DFT results

## galenobismutite (PbBi₂S₄)
HSEsol results
theoretical E_g (direct): 1.55 eV

## Na₃VB₆O₁₃ [P2₁2₁2₁]
B3LYP results
remark: it relaxed far from the starting structure
theoretical VBM–CBM gap: 5.6 eV

## mullite-type BiMn₂O₅
PBE0 results
remark: in its own antiferromagnetic order
total magnetic moment per atom: 0.0 μB/atom

## ilmenite FeTiO₃
optB86b-vdW, under hydrostatic pressure results
bulk modulus: 194 GPa
experiment: bulk modulus 177 GPa (ilmenite, single crystal, isothermal, K' assumed 4, diamond anvil cell XRD)

## GdSi [Pnma]
DFT (PBEsol) results
V/N: 22 Å^3/atom
experiment: volume 22.12 Å³/atom (diffraction)

## Ce3Pd3Bi4 [I-43d]
AM05 results
ΔE_f: -0.8 eV per atom

## CdSiP₂ chalcopyrite
optB86b-vdW results
v_L: 5.75 km/s
transverse speed of sound: 3.14 km/s
Debye temperature: 372 K
experiment: Debye temperature 282 K (chalcopyrite)

## akimotoite (MgSiO₃)
r²SCAN0 results
shear modulus (isotropic average): 143 GPa
aggregate Young's modulus: 355 GPa
isotropic Poisson's ratio: 0.239
stiffness matrix element C11: 496 GPa
stiffness matrix element C12: 164 GPa
stiffness matrix element C13: 87.9 GPa
experiment: shear modulus 132 GPa (akimotoite), Poisson's ratio 0.24 (akimotoite), C11 472 GPa (ilmenite structure, 298 K), C12 168 GPa (ilmenite structure, 298 K), C13 78 GPa (single crystal, Brillouin spectroscopy at room conditions); MgSiO3 (phase not stated): Young's modulus 90 GPa (ceramic)

## BaCuSeF [P4/nmm]
rev-vdW-DF2 results
lattice constant a: 4.226 Å
cell length c: 9.080 Å
experiment: a = 4.239, c = 9.122 Å

## C15 YFe₂
revPBE results
spin moment per Y atom: 0.38 Bohr magnetons
spin moment per Fe atom: 2.16 Bohr magnetons
experiment: ordered moment 1.77 μB (cubic, for Fe, from net magnetization and neutron Y moment)

## pyrope (Mg₃Al₂Si₃O₁₂)
DFT (r2SCAN) results
bulk modulus: 175 GPa
experiment: bulk modulus 172.8 GPa (pyrope, garnet, single crystal, 298 K, adiabatic)

## manganese tantalum oxide Mn₃Ta₂O₈ [I4₁/a]
r²SCAN+D3 results
remark: D3 may have made this false
V/N: 12 Å^3/atom
experiment: volume 11.81 Å³/atom (100 K, diffraction)

## rock-salt CeN
optB86b-vdW results
lattice constant a: 5.030 Å
experiment: a = 5.01 Å (NaCl type, structure type probable)

## BaSn2S5 [Pccn]
DFT (PBE) results
lattice constant a: 6.747 Å
b: 10.835 Å
cell length c: 11.681 Å
experiment: a = 6.674, b = 10.607, c = 11.394 Å (293 K, diffraction, on the paper's own axes)

## Li2In2SiS6 [Cc]
r²SCANh results
lattice constant a: 12.155 Å
b: 7.069 Å
cell length c: 12.132 Å
interaxial angle β: 110.04 °
experiment: a = 12.074, b = 7.022, c = 12.08 Å (single crystal, 296 K, single-crystal diffraction, on the paper's own axes)

## Ca2AlTaO6 [P21/c]
revPBE+D3 results
lattice constant a: 5.366 Å
b: 5.436 Å
cell length c: 9.313 Å
interaxial angle β: 125.05 °